{"formula": "Pb2Si13Sn", "sg": "P-42m", "case": "biaxially strained by +2.4% in the (001) plane", "xc": "GFN1-xTB (tight binding)", "atomic volume [Å3/atom]": 25.1}
{"formula": "C3H7NO2Te", "sg": "P212121", "xc": "MACE-MPA-0+D3(BJ) (machine-learned potential)", "remark": "doubtful: it relaxed to a cell whose proportions differ from the given one's by over 8%", "bulk modulus B0 [GPa]": 24}
{"formula": "TiCoSi", "sg": "Pnma", "case": "at 8 GPa", "xc": "GGA-PBEsol", "computed electronic band gap [eV]": 0.00}
{"formula": "V2Se3", "sg": "P-31c", "xc": "vdW-DF", "density of electronic states g(E) within roughly 0.4 eV on either side of the Fermi level [states/eV per atom]": 0.787, "degree of spin polarisation around EF [%]": 94.31, "maximum local spin moment [μ_B]": 2.054}
{"formula": "Ir2MnNd2", "sg": "C2/m", "case": "constrained to the La2MnIr2 lattice", "xc": "GGA-PBEsol", "density of electronic states g(E) within roughly 0.4 eV on either side of the Fermi level [states/eV per atom]": 2.798, "degree of spin polarisation around EF [%]": 75.34, "maximum local spin moment [μ_B]": 3.292}
{"formula": "AgFeNi3", "sg": "Cmcm", "xc": "GGA-PBEsol", "atomic volume [Å3/atom]": 11.8}
{"formula": "tetragonal yttrium oxychloride", "sg": "P4/nmm", "xc": "SevenNet-l3i5 (machine-learned potential)", "ΔHf [eV atom⁻¹]": -3.06, "expt.": "formation enthalpy -1005 kJ/mol (powder, 298 K, solution calorimetry in 4 N HCl)"}
{"formula": "Mo2S3Se3W", "sg": "Cm", "xc": "rev-vdW-DF2", "computed minimum direct band gap [eV]": 1.407}
{"formula": "B4N2PSb", "sg": "Cm", "case": "-2% biaxial strain in the (100) plane", "xc": "r2SCAN+rVV10", "unit cell dimension a [Å]": 13.62, "cell parameter along the b axis [Å]": 2.610, "c [Å]": 5.240, "mass per unit volume [g/cc]": 4.184, "mean NN distance [Å]": 1.628, "shortest B–X distance (X in the first shell) [Å]": 1.409}
{"formula": "CdMg3PbSeTe4", "sg": "Cm", "xc": "r²SCAN", "lowest zone-center optical phonon frequency (negative if imaginary) [1/cm]": 26.02, "average ε∞": 5.951, "long-wavelength refractive index n∞ averaged over polarisation directions": 2.439}
{"formula": "VZr8", "sg": "I4/mmm", "case": "biaxially strained by +1.5% in the (001) plane", "xc": "r²SCAN", "atomic volume [Å3/atom]": 22.4}
{"formula": "dolomite (C2CaMgO6)", "case": "uniaxial [11-20] strain of +1.6%, laterally clamped", "xc": "HSE", "remark": "doubtful", "hole eff. mass (directional harmonic avg.) [m_0]": 4.011}
{"formula": "Mo8Pd", "sg": "I4/mmm", "xc": "SevenNet-0 (machine-learned potential)", "remark": "without LO-TO splitting", "top zone-centre optical mode [1/cm]": 204}
{"formula": "PdTa", "sg": "P4/nmm", "case": "uniaxial strain ε = -2% along [100]", "xc": "HSE", "density of electronic states g(E) within roughly 0.2 eV on either side of the Fermi level [states/eV per atom]": 0.359, "mean Fermi speed [10⁵ m/s]": 6.829}
{"formula": "lithium gallium nitride (Li3GaN2)", "sg": "Ia-3", "case": "biaxially strained by -3% in the (110) plane", "xc": "WC", "me* [m_0]": 0.37}
{"formula": "Al4CdSb4Se", "sg": "R3m", "xc": "r²SCAN", "me* [m_0]": 0.15}
{"formula": "C5H10N2Se2", "sg": "C2/c", "xc": "LDA", "me* [m_0]": 2.59}
{"formula": "Au3Fe3Mn2Pt4", "sg": "P2/m", "case": "constrained to the Fe3Mn2Pt4Ni3 lattice", "xc": "HSE", "density of electronic states g(E) within roughly 0.4 eV on either side of the Fermi level [states/eV per atom]": 0.261, "degree of spin polarisation around EF [%]": -32.97, "maximum local spin moment [μ_B]": 4.044}
{"formula": "chloranil (C6Cl4O2)", "case": "biaxially strained by +1.5% in the (001) plane", "xc": "CHGNet 0.3.0+D3(BJ) (machine-learned potential)", "remark": "doubtful: it relaxed to a cell whose proportions differ from the given one's by over 8%", "atomic volume [Å3/atom]": 16.2, "expt.": "unstrained C6Cl4O2 (P21/c): volume 17.01 Å³/atom (100 K, diffraction)"}
{"formula": "Ge2PdTa2", "sg": "C2/m", "case": "constrained to the NiTa2Ge2 lattice", "xc": "GGA-PBEsol", "density of electronic states g(E) within roughly 0.2 eV on either side of the Fermi level [states/eV per atom]": 0.280}
{"formula": "C10H16N4O4", "sg": "P21/c", "case": "pressure: 3 GPa", "xc": "r2SCAN+D3(BJ)", "unit cell dimension a [Å]": 4.728, "cell parameter along the b axis [Å]": 21.83, "c [Å]": 6.879, "mass per unit volume [g/cc]": 1.545, "mean NN distance [Å]": 1.113, "shortest N–X distance (X in the first shell) [Å]": 1.029}
{"formula": "Ga4AlP5", "sg": "I-4m2", "case": "at 4.5 GPa", "xc": "CHGNet 0.3.0 (machine-learned potential)", "atomic volume [Å3/atom]": 19.8}
{"formula": "Al5PSb4", "sg": "R3m", "case": "biaxially strained by +1% in the (0001) plane", "xc": "OFR2", "me* [m_0]": 0.15}
{"formula": "CdHg4S2Se4Zn", "sg": "Cm", "xc": "revPBE0", "computed electronic band gap [eV]": 1.28}